DFT results

Crystal, Symmetry, Case, Theory, Remark, Result, experimental value
tetragonal Pb2FeTaO6, P4/mmm, -, rMS-RPBEl, not the ground state, energy of formation -1.57 eV/atom, -
triclinic FePt3Ni2, P1, P1 ordered phase, SevenNet-l3i5 (machine-learned potential), -, bulk modulus 184 GPa, -
monoclinic MnCoPd2Ni2, P2/m, [010] axis strained uniaxially by +0.75%, DFT (PBEsol), -, volume 12.3 Å³/atom, -
monoclinic Hf3VMoC5, Cm, -, MS0, -, density of states within about 0.2 eV of the Fermi level 0.294 states/eV per atom, -
hexagonal Ru9Pt, P-6m2, -, MACE-MPA-0 (machine-learned potential), -, shear modulus (Hill average) 189.2 GPa; Young's modulus (Hill average) 477.5 GPa; elastic constant C11 636.8 GPa; elastic constant C12 202.2 GPa; elastic constant C13 186.3 GPa; elastic constant C33 592.1 GPa, -
Sc4SbTe4, C2/m, "+2% uniaxial strain along [001], other dimensions held", r2SCAN meta-GGA, -, "density of states within about 0.2 eV of the Fermi level 0.338 states/eV per atom; energy relative to the unstrained cell 2.624 meV/atom; uniaxial stress, positive in tension 1.457 GPa", -
Ni2CuIn4, R-3m, -, vdW-DF3-opt2, -, volume 18.7 Å³/atom, -
monoclinic TiMo3W2PtCu, Pm, -, DFT (PBEsol), -, energy of formation -0.04 eV/atom, -
trigonal ordered PtSe1.2Te0.8, P-3m1, -, DFT-LDA, doubtful: it includes the strain energy of another functional's geometry, energy of formation -0.38 eV/atom, -
rhombohedral Ba4TiRu3O12, R-3m, at 7.5 GPa, DFT-LDA, -, density of states within about 0.4 eV of the Fermi level 0.533 states/eV per atom; largest spin moment on one atom 0.012 μB, -
tetragonal YPt2B2C, I4/mmm, -, r2SCAN meta-GGA, -, energy of formation -0.72 eV/atom, -
RuAl5Cu2, P-6m2, -, GAM, -, computed band gap 0.00 eV, -
cubic ScCu, Pm-3m, cell parameters taken from ScAg, r2SCAN meta-GGA, -, density of states within about 0.2 eV of the Fermi level 0.737 states/eV per atom; mean Fermi velocity 4.962 10⁵ m/s; shear modulus (Hill average) 28.70 GPa; Young's modulus (Hill average) 71.36 GPa; elastic constant C11 80.78 GPa; elastic constant C12 29.06 GPa, -
monoclinic MnSbS2Br, C2/m, -, HSEsol, -, computed band gap 1.87 eV, -
rhombohedral Nb2IrGa3, R-3m, -, PET-OMat-S (machine-learned potential), -, volume 15.9 Å³/atom, -
orthorhombic RbAuSe, Cmcm, -, DFT (PBEsol), -, lattice constant a 6.762 Å; lattice constant b 8.361 Å; lattice constant c 6.787 Å; density 6.255 g/cm³; mean distance to the nearest neighbour 2.760 Å; shortest distance from Rb to its first shell of neighbours 3.434 Å, "a = 6.782, b = 8.332, c = 6.744 Å (diffraction, on the paper's own axes)"
orthorhombic NaAuO2, Cmcm, [010] axis strained uniaxially by +1%, DFT (PBEsol), -, "energy relative to the unstrained cell 0.412 meV/atom; uniaxial stress, positive in tension 0.972 GPa", -
Mg2HgZnTe4, Cm, -, HSE06 hybrid DFT, doubtful: it includes the strain energy of another functional's geometry, energy of formation -0.72 eV/atom, -
orthorhombic Sr2ZnPSb, Cmc21, at 4 GPa, HSE12, -, computed smallest direct gap 1.081 eV; median energy of the optical transitions 4.132 eV, -
triclinic ordered KSn2Se0.5S3.5, P1, "ε_biax = +3% in the (010) plane, all other strains zero", DFT (PBEsol), doubtful, hole mass (harmonic mean over directions) 2.587 m_e, -
monoclinic ordered Al0.25Ga0.75SnS, Pm, at 1.5 GPa, HSE06 hybrid DFT, -, computed band gap 0.00 eV, -
trigonal BaCo2Cl6, P-31m, -, WC, -, largest spin moment on one atom 2.456 μB, -
NbRu5PtAl5, I-4m2, -, SevenNet-l3i5 (machine-learned potential), -, shear modulus (Hill average) 64.06 GPa; Young's modulus (Hill average) 174.5 GPa; elastic constant C11 305.1 GPa; elastic constant C12 160.3 GPa; elastic constant C13 173.6 GPa; elastic constant C33 277.2 GPa, -
orthorhombic Mn4C3O, Cmmm, -, DFT (PBEsol), -, density of states within about 0.2 eV of the Fermi level 0.491 states/eV per atom; spin polarisation near the Fermi level 22.53 %; shear modulus (Hill average) 130.1 GPa; Young's modulus (Hill average) 335.1 GPa; largest spin moment on one atom 2.356 μB; Poisson's ratio (Hill average) 0.288, -
Sn4SiGe3, R3m, -0.75% uniaxial strain along [0001], r2SCAN meta-GGA, -, lattice constant a 4.313 Å; lattice constant c 42.23 Å; density 5.279 g/cm³; mean distance to the nearest neighbour 2.585 Å; shortest distance from Si to its first shell of neighbours 2.579 Å; longest distance from Si to its first shell of neighbours 2.600 Å, -
orthorhombic ordered Sr2Si0.5Ge0.5O4, Cmmm, -, MS0, -, computed smallest direct gap 3.958 eV, -
C4H10Br2CuN10, P-1, at 2 GPa, DFT-LDA, -, largest spin moment on one atom 0.472 μB, -
hexagonal LiAlO2, P63/mmc, -, PBEsol+D3, -, computed smallest direct gap 3.836 eV, -
tetragonal Ba5AuZn4, P4/mmm, [100] axis strained uniaxially by +1.5%, AM05, -, computed band gap 0.00 eV, -
rhombohedral BaZrO3, R-3, -, DFT (PBEsol), -, volume 16.1 Å³/atom, BaZrO3 (Pm-3m): volume 14.73 Å³/atom (diffraction)
orthorhombic ZnCu2O3, Cmmm, -, WC, -, density of states within about 0.2 eV of the Fermi level 0.359 states/eV per atom, -
La4Pd3Rh, P-1, P1 order with 25% unlike pairs, HSE06 hybrid DFT, -, computed band gap 0.00 eV, -